According to SevenNet-l3i5 (machine-learned potential), CaTl₂Cl₄ (C2/m) has a volume of 32 Å³/atom.
According to LDA, zircon-type lutetium orthovanadate has a volume of 12 Å³/atom. Measurements on it find a volume of 12.80 Å³/atom (298 K, diffraction).
According to TM, NaK₂Cl₃ (I4/mmm) has a volume of 28 Å³/atom.
At the r²SCAN level, MoNb₆In (Pm3̄) shows a volume of 18 Å³/atom.
According to GGA-PBEsol, titanium(IV) nitride (Pnma) has a volume of 10 Å³/atom.
According to GGA-PBEsol, Zn₂SnSiAs₂P₂ (P1) has a volume of 22 Å³/atom.
At the MACE-MPA-0 (machine-learned potential) level, SiPtO₄ (Cmmm) shows a volume of 10 Å³/atom.
At the rVV10 level, beryllium selenide (P4/nmm) (-0.5% uniaxial strain parallel to [100]) shows a volume of 19 Å³/atom.
At the PET-MAD-S 1.6 (machine-learned potential) level, bct Si (I4/mmm) shows a volume of 21 Å³/atom. As measured, Si (Fd-3m) has a volume of 20.02 Å³/atom (300 K, diffraction).
According to GGA-PBEsol, HfSeH₂ (R3m) has a volume of 12 Å³/atom.
According to GGA-PBEsol, Co3Al (Fm-3m) has a volume of 11 Å³/atom.
At the PET-OMAD-S (machine-learned potential) level, Cu3As (Pm-3m) shows a volume of 23 Å³/atom. As measured, Cu3As (P-3c1) has a volume of 13.48 Å³/atom (diffraction).
According to GGA-PBEsol, Be₂CdZn₂S₅ (R3m) (under an applied pressure of 8 GPa) has a volume of 17 Å³/atom.
According to r²SCAN, Cs₃RbAu₂P₂ (Pm) (biaxial ε∥ = -3%, (001) plane) has a volume of 34 Å³/atom.
At the MACE-MPA-0 (machine-learned potential) level, B19 VPt shows a volume of 14 Å³/atom. Experimentally, VPt (P4/mmm) has a volume of 14.08 Å³/atom (diffraction).
At the r²SCAN+D3(BJ) level, zinc silicon nitride (R3m) (biaxial ε∥ = -1%, (101̄0) plane) shows a volume of 10 Å³/atom.